GW (G0W0 from LDA) run on zinc-blende InP (space group F-43m) finished: calculated band-gap energy = 1.0 eV; vs expt.: band gap = 1.29 eV (zincblende, 300 K)
PBE+D3(BJ) run on alpha-cristobalite SiO2 (space group #96) finished: cell volume per atom = 14 A^3/atom; vs expt.: volume = 14.40 Å³/atom (338 K, diffraction)
SevenNet-0 (machine-learned potential) run on CuPTe2 (space group #115) finished: C44 = 2.82 GPa, ν_VRH = 0.428, longitudinal sound velocity v_l (polycrystalline) = 2.917 km/s, isotropic aggregate V_S = 1.033 km/s, θ_D from elastic constants = 117.6 K
DFT (PBEsol) run on GeTiO4 (space group P-421m) finished: cell volume per atom = 10 A^3/atom
PW91 run on tetragonal ZrO2 (remark: doubtful: it includes the strain energy of another functional's geometry) finished: ΔE (vs. Pca21 phase) = 12.57 meV/atom
HSE06@PBE run on CdZrN2 (space group #166) finished: calculated lowest direct bandgap = 3.222 eV
DFT (r2SCAN) run on Ge2SbGaTe5 (space group #156) finished: N(E) within ~0.2 eV of E_F = 0.288 states/eV per atom
GW (G0W0 from PBE) run on ScInN2 (space group #166) finished: calculated band-gap energy = 2.6 eV
r2SCAN+rVV10 run on GaAsS2Se2 (space group #6), in the GaVS2Se2 lattice finished: N(E) within ~0.2 eV of E_F = 0.402 states/eV per atom
DFT (PBEsol) run on Zr4Al2CN (space group #164), uniaxially strained by -4.5% along [11-20] finished: calculated band-gap energy = 0.0 eV
r2SCAN+D3(BJ) run on LiCdH2 (space group #123), 2.5 GPa finished: cell volume per atom = 11 A^3/atom
CHGNet 0.3.0 (machine-learned potential) run on AlP (space group #186), in the AlAs lattice finished: G_H = 15.87 GPa, isotropic Young's modulus in the Voigt–Reuss–Hill (VRH) scheme = 37.35 GPa, C11 = 48.84 GPa, C12 = 14.86 GPa, C13 = 6.73 GPa, C33 = 28.00 GPa
DFT (LDA) run on LiInS2 (space group #156) finished: C13 = 23.61 GPa, C33 = 59.78 GPa, C44 = 11.27 GPa, ν_VRH = 0.334, longitudinal sound velocity v_l (polycrystalline) = 4.191 km/s, isotropic aggregate V_S = 2.094 km/s
DFT (PBEsol) run on SrSc2HfO6 (space group #123) finished: average electron effective mass = 0.60 m_0
DFT (PBEsol) run on RuNi3Ge4 (space group #6), uniaxially strained by +3.6% along [001] finished: first-shell Ni bond distance (max.) = 2.936 Å, mean transverse strain ε_trans = -1.120 %
SCAN run on Pb4C3Ge (space group #38) finished: cell volume per atom = 22 A^3/atom